DFT results

Crystal; Space group; System; Functional; Remark; Result; lab value
Ga3InPSb3; Amm2; (100)-plane biaxial strain: -3%; PBE0; -; "onset of strong absorption (10 per μm) 2.631 eV; reflectance at 589 nm 32.93 %; refractive index at 589 nm 3.686; refractive index at 193 nm 1.692; extinction coefficient at 193 nm 2.985"; -
Ir2InB; Cmcm; +0.5% uniaxial strain along [010]; r2SCAN; -; "longest distance from In to its first shell of neighbours 2.944 Å; mean transverse strain -0.144 %"; -
LiTe2V; P63/mmc; -; HSE06; -; electron effective mass 0.58 electron masses; -
AsB6P3Sb2; P3m1; -; PET-MAD-S 1.6 (machine-learned potential); -; volume 14.1 Å³ per atom; -
BInN2; R3m; -; optB88-vdW; -; hole mass (harmonic mean over directions) 0.323 m_e; -
Al5CdSr4; Amm2; -; r2SCAN; -; "density of states within about 0.2 eV of the Fermi level 0.612 states/eV per atom; shear modulus (Hill average) 22.72 GPa; Young's modulus (Hill average) 55.36 GPa; Poisson's ratio (Hill average) 0.218; longitudinal speed of sound in a polycrystal 4.369 km/s; transverse speed of sound in a polycrystal 2.623 km/s"; -
CoFO; P41212; -; PBEsol; not the ground state; volume 9.5 Å³ per atom; -
GaInP2; P3m1; (0001)-plane biaxial strain: +1.5%; GLLB-SC; -; electron effective mass 0.18 electron masses; GaInP2 (alloy, F-43m): electron mass = 0.092 m_e (film, optically detected cyclotron resonance)
Ag3CuSn2; Amm2; -; SevenNet-l3i5 (machine-learned potential); -; volume 19.4 Å³ per atom; -
CdNiSc2; P4/mmm; -; MACE-MPA-0 (machine-learned potential); -; volume 19.1 Å³ per atom; -
rock-salt GaN; Fm-3m; -; PBEsol; -; calculated smallest direct gap 2.803 eV; GaN (P63mc): band gap = 3.4 eV (bulk)
Ge2Pt2Y; P4/nmm; -; PET-OMat-S (machine-learned potential); "doubtful: it relaxed to a cell whose proportions differ from the given one's by over 8%; without LO-TO splitting"; highest zone-center phonon 255 cm⁻¹; -
B2 LaP; -; -; SCAN; -; volume 24.2 Å³ per atom; LaP (Fm-3m): volume = 27.18 Å³/atom (diffraction)
CoH6KPb; Cm; -; r2SCAN; -; calculated band gap 1.73 eV; -
AsFe3; P63/mmc; -; r2SCAN; -; "density 7.972 g/cm³; mean distance to the nearest neighbour 2.516 Å; lattice constant a 5.208 Å; lattice constant c 4.299 Å; shortest distance from Fe to another atom 2.486 Å"; -
Al2Ga6S3Se5; P3m1; -; evGW0@r2SCAN; -; calculated smallest direct gap 2.876 eV; -
H8SiSr2; C2/m; -; MACE-MPA-0 (machine-learned potential); -; lowest optical phonon at the zone centre (negative if imaginary) 95.67 cm⁻¹; -
C2N5Ti6Zr; Cm; -; r2SCAN; -; "shortest distance from Ti to its first shell of neighbours 2.066 Å; longest distance from Ti to its first shell of neighbours 2.262 Å"; -
Ta6W; C2/m; +4.5% biaxial strain in the (010) plane; r2SCAN; -; "longest distance from W to its first shell of neighbours 2.822 Å; strain normal to the (010) plane -4.827 %"; -
BrOSc; Pmmn; -; HSE06+D3(BJ); -; calculated smallest direct gap 4.927 eV; -
BeFe2Si; P4/mmm; -; LDA; -; volume 9.3 Å³ per atom; -
AuNi3Sn2; P3m1; -; vdW-DF-cx; -; density of states within about 0.4 eV of the Fermi level 0.674 states/eV per atom; -
As4HfPd4Zr2; Pm; under uniaxial strain of +0.75% in the [001] direction; PET-MAD-S 1.6 (machine-learned potential); -; volume 18.2 Å³ per atom; -
Pb2Mg6Se7S; Cm; -; MACE-MPA-0 (machine-learned potential); -; volume 23.0 Å³ per atom; -